Simulation summary

When rhombohedral Ag1 Co1 O2 (R-3m, rhombohedral) is calculated with PBEsol, the lattice constant a is 2.843 Å, the lattice constant c is 18.34 Å, the density is 7.716 g/cm³, the mean distance to the nearest neighbour is 1.948 Å and the shortest distance between two atoms is 1.895 Å. Experiment gives it a = 2.873, c = 18.336 Å (3-layer polytype, powder).
We ran r2SCAN on zincblende SiGe and found that its lattice constant a is 5.544 Å, its density is 3.926 g/cm³, its mean distance to the nearest neighbour is 2.401 Å and its mean distance from Ge to its 4 nearest neighbours is 2.401 Å.
When an As_{S} center in molybdenite (MoS2) (P63/mmc, hexagonal) (substitution level 1/16) is calculated with PBE+D3(BJ), the lattice constant a is 3.164 Å, the lattice constant c is 11.91 Å, the mean distance from the doped site to its 3 nearest neighbours is 2.526 Å and the change in volume per atom is -0.435 %.
When orthorhombic As1 Ga4 P3 (Pmm2, orthorhombic) is calculated with LDA, the lattice constant a is 3.853 Å, the lattice constant b is 7.706 Å and the lattice constant c is 5.445 Å.
When monoclinic Al3 Ga1 In2 N6 (Cm, monoclinic) is calculated with PBEsol, the lattice constant a is 11.91 Å, the lattice constant b is 3.248 Å, the lattice constant c is 7.796 Å and the β of the conventional cell is 104.9 °.
When tetragonal Ba2 Ca1 Mo1 O6 (I4/m, tetragonal) is calculated with PBE, the lattice constant a is 5.952 Å and the lattice constant c is 8.501 Å. Experiment gives it a = 5.901, c = 8.393 Å (tetragonal tilted double perovskite (a0a0c-), 10 K, TOF neutron powder diffraction).
When rhombohedral Bi2 Ge1 Te4 (R-3m, rhombohedral) is calculated with rev-vdW-DF2, the lattice constant a is 4.363 Å, the lattice constant c is 41.41 Å, the density is 7.306 g/cm³, the mean distance to the nearest neighbour is 3.050 Å and the mean spacing of the layers is 13.80 Å. Experimentally, it has a = 4.328, c = 41.358 Å (powder XRD) and a density of 7.54 g/cm³ (hexagonal).
When B substituting for Sn in zinc-blende SnC (F-43m) (6.25% B) is calculated with PBE, the lattice constant a is 5.001 Å, the mean distance from the doped site to its 4 nearest neighbours is 1.783 Å and the change in volume per atom is -4.512 %.
We ran r2SCAN on rhombohedral Bi (R-3m) and found that its lattice constant a is 4.535 Å, its lattice constant c is 12.36 Å, its density is 9.458 g/cm³, its mean distance to the nearest neighbour is 3.073 Å and its shortest distance between two atoms is 3.073 Å. Measurements on Bi (R-3m) find a = 4.55, c = 11.862 Å (α, rhombohedral, hexagonal axes) and a density of 9.75 g/cm³ (trigonal, 298 K).
When orthorhombic Al12 Nb1 Ta2 W1 (Pmmm, orthorhombic) is calculated with PBEsol, the lattice constant a is 3.832 Å, the lattice constant b is 7.611 Å and the lattice constant c is 8.451 Å.
We ran PBE on V substituting for W in SrWO4 (I41/amd) (12.5% V) and found that its lattice constant a is 7.765 Å, its lattice constant c is 6.898 Å, its mean distance from the doped site to its 4 nearest neighbours is 1.722 Å and its change in volume per atom is -0.568 %.
We ran PBE on trigonal B1 In1 N2 (P3m1, trigonal) and found that its lattice constant a is 3.082 Å, its lattice constant c is 5.221 Å, its density is 5.941 g/cm³, its mean distance to the nearest neighbour is 1.714 Å and its mean distance from B to its 4 nearest neighbours is 1.759 Å.
When an In_{Si} center in rhombohedral N2 Si1 Zn1 (R3m, rhombohedral) (substitution level 1/7) is calculated with PBEsol, the lattice constant a is 3.091 Å, the lattice constant c is 15.63 Å, the mean distance from the doped site to its nearest neighbour is 2.045 Å and the change in volume per atom is 3.008 %.
When trigonal Pt3 S2 Se4 (P3m1, trigonal) is calculated with r2SCAN+D3(BJ), the lattice constant a is 3.670 Å and the lattice constant c is 15.53 Å.
We ran PBE+D3(BJ) on triclinic Hf4 S1 Se7 (P1, triclinic) and found that its lattice constant a is 3.707 Å, its lattice constant b is 6.418 Å and its lattice constant c is 12.64 Å.
When Al substituting for Si (site 1 of 4) in Ti3IrSi4 (Pm) (1 in 16) is calculated with PBEsol, the lattice constant a is 4.919 Å, the lattice constant b is 3.782 Å, the lattice constant c is 6.114 Å, the mean distance from the doped site to its 9 nearest neighbours is 2.585 Å and the change in volume per atom is 0.596 %.
We ran PBE on Co substituting for Fe in bcc Fe (Im-3m) (1 in 32) and found that its lattice constant a is 2.834 Å, its mean distance from the doped site to its 8 nearest neighbours is 2.451 Å and its change in volume per atom is 0.320 %.
We ran PBEsol on anti-CdI2-type Ti2O (P-3m1) and found that its lattice constant a is 2.953 Å, its lattice constant c is 4.729 Å, its density is 5.194 g/cm³, its mean distance to the nearest neighbour is 2.112 Å and its shortest distance between two atoms is 2.112 Å. When it is measured, a = 2.96 Å (anti-CdI2 type, 298 K) and the density is 5 g/cm³ (hexagonal, X-ray density).
We ran r2SCAN on orthorhombic Ge3 Si2 Sn1 (Pmn21, orthorhombic) and found that its lattice constant a is 4.051 Å, its lattice constant b is 12.21 Å, its lattice constant c is 5.707 Å, its density is 4.619 g/cm³, its mean distance to the nearest neighbour is 2.430 Å and its shortest distance between two atoms other than H is 2.384 Å.
We ran PBEsol on MoN (P63/mmc) and found that its lattice constant a is 2.834 Å and its lattice constant c is 11.30 Å.
When an Al_{Zn} center (site 2 of 5) in trigonal Cd1 O6 Zn5 (P3m1, trigonal) (substitution level 1/20) is calculated with PBEsol, the lattice constant a is 3.258 Å, the lattice constant c is 16.17 Å, the mean distance from the doped site to its 4 nearest neighbours is 1.811 Å and the change in volume per atom is -0.182 %.
When InAl2P2As (P3m1) is calculated with PBEsol, the lattice constant a is 4.013 Å, the lattice constant c is 9.832 Å, the density is 3.701 g/cm³, the mean distance to the nearest neighbour is 2.419 Å and the shortest distance between two atoms is 2.355 Å.
When a Pb_{Sc} center in hexagonal O2 Rb1 Sc1 (P63/mmc, hexagonal) ((0001)-oriented, in-plane biaxial strain of -4.5%, 1 of 8 sites doped) is calculated with PBE, the lattice constant a is 3.137 Å, the lattice constant c is 13.18 Å, the mean distance from the doped site to its 6 nearest neighbours is 2.305 Å and the change in volume per atom is 1.001 %.
When tetragonal O4 Si1 Sn1 (P-421m, tetragonal) is calculated with PBE, the lattice constant a is 4.525 Å, the lattice constant c is 5.966 Å, the density is 5.730 g/cm³, the mean distance to the nearest neighbour is 1.846 Å and the shortest distance between two atoms is 1.805 Å.